Task: estimate the r2SCAN meta-GGA result for SiH$_{3}$F$_{3}$·H$_{2}$O [P2$_{1}$, no. 4].
Answer: enthalpy of formation -1.47 eV/atom

Q: What does r²SCAN with spin-orbit coupling in second variation give for CsMnReCl$_{7}$ [P3m1, no. 156]?
A: The r2SCAN orbital moment on the atom with the largest magnetic moment is 0.000 Bohr magnetons.

Q: What does r²SCAN+U+rVV10 give for Mn$_{2}$OI$_{2}$ [I4/mmm, no. 139]?
A: The calculated direct gap E$_{g}$^dir is 2.77 eV.

Q: What does r²SCAN+rVV10 give for Pb2SnGeTe4 [P4/mmm]?
A: The mean atomic volume is 31.8 A^3/atom.

Q: What does a test of r²SCAN's magnetic order (no splitting calculated) give for Cs2KMoF6 [Fm-3m]?
A: The average altermagnetic spin splitting (HSE06) is 0.000 eV.

Q: What does the learned potential PET-MAD (on structures that it relaxed and DFT didn't) give for lithium orthozirconate [Cmcm, no. 63] (ion: Li, by: vacancy)?
A: The lithium vacancy migration energy E$_{m}$ (machine-learning interatomic potential) is 0.74 eV and the activation energy for lithium migration in all three dimensions by the vacancy mechanism, from a machine-learned interatomic potential is 0.83 eV.

Q: What does r2SCAN meta-GGA give for CaScAu$_{2}$Si$_{2}$ [P$\bar{6}$m2, no. 187]?
A: The calculated density is 7.70 g/cm^3, the energy above the lowest-energy combination of other phases is 5 meV per atom, the atomisation energy per atom is 4.48 eV/atom and the density of states at the Fermi level is 0.46 per eV per atom.

Q: What does PET-OMAD, Reuss's bound at 300 K (on a structure that the potential relaxed and DFT didn't) give for dolomite-type SrSn(BO3)2 [R-3]?
A: The bulk modulus in the Reuss approximation at 300 K computed with a machine-learned force field is 101 GPa.

Q: What does HSE06 hybrid DFT give for TlAuCl2 [C2/m]?
A: The calculated bandgap is 3.65 eV.

Task: estimate the r2SCAN meta-GGA result for Zr2Tl3Ge2Te2 [I4/mmm].
Answer: mean atomic volume 25.3 A^3/atom

Task: estimate the r²SCAN+rVV10 result for Si4BiAs5 [Cm].
Answer: mean atomic volume 24.1 A^3/atom

Q: What does HSE06 hybrid DFT give for Na2NiCo2S4 [C2/m]?
A: The calculated direct gap E$_{g}$^dir is 2.57 eV.

Q: What does DFT (PBEsol) give for ordered Na$_{0.5}$Li$_{0.5}$TaO$_{3}$ [Immm, no. 71]?
A: The net spin moment is 0.00 μB per atom.

Q: What does r²SCAN+rVV10 give for phosphorus sesquisulfide [R3m, no. 160]?
A: The mean atomic volume is 24.1 A^3/atom.
Measurements on P4S3 (Pnma) find a volume of 24.29 Å³/atom (diffraction).

Q: What does r²SCAN+D4 give for (C$_{4}$H$_{8}$Se$_{2}$)(C$_{2}$I$_{2}$) [C2/m, no. 12]?
A: The net spin moment is 0.00 μB per atom.

Task: estimate the r2SCAN meta-GGA result for NaLi$_{2}$In$_{3}$Sn$_{3}$ [Imm2, no. 44].
Answer: net spin moment 0.00 μB per atom

Task: estimate the r2SCAN meta-GGA result for Cu$_{2}$Cd(CN)$_{4}$ [C2/m, no. 12].
Answer: enthalpy of formation 0.30 eV/atom

Task: estimate the r²SCAN+rVV10 result for K$_{4}$HfMn$_{2}$As$_{4}$ [I$\bar{4}$2m, no. 121].
Answer: net spin moment 0.00 μB per atom

Q: What does r2SCAN meta-GGA give for Zr$_{6}$FeSb$_{2}$ [P$\bar{6}$2m, no. 189] (without spin polarization)?
A: The enthalpy of formation is -0.53 eV/atom.

Task: estimate the r2SCAN meta-GGA result for KMnO2 [I-42d].
Answer: calculated density 3.62 g/cm^3, energy above the lowest-energy combination of other phases 119 meV per atom and atomisation energy per atom 4.32 eV/atom

Q: What does r2SCAN meta-GGA give for Zr2Pt2BeSi [Pmc21]?
A: The bulk modulus is 184 GPa.

Q: What does r²SCAN+U give for CaFe$_{3}$Ti$_{4}$O$_{12}$ [Im$\bar{3}$, no. 204] (remark: the magnetic order is undecided)?
A: The net spin moment is 0.60 μB per atom.

Task: estimate the HSE06 hybrid DFT result for ScPaF$_{8}$ [P422, no. 89].
Answer: calculated bandgap 6.19 eV

Task: estimate the r2SCAN meta-GGA result for Ba$_{2}$Ir$_{3}$B$_{2}$ [R$\bar{3}$m, no. 166] (without spin polarization).
Answer: calculated bandgap 0.00 eV